When Ir2Co3Ni [C2/m] (uniaxially strained by +1.2% along [001]) is calculated with SevenNet-0 (machine-learned potential), the energy relative to the unstrained cell is 0.971 meV/atom and the uniaxial stress, positive in tension is 2.078 GPa.
We ran r²SCAN on Ag2CoF4 [Pbam] and found that its net magnetic moment is 0.43 μB per atom.
We ran r²SCAN on copper antimony disulfide (CuSbS2) [R3m] and found that its volume is 21.8 Å³ per atom. Measurements on CuSbS2 (Pnma) find a volume of 20.69 Å³/atom (diffraction).
When Cd2PCl [R-3m] is calculated with PET-OMAD-S (machine-learned potential), the volume is 21.7 Å³ per atom.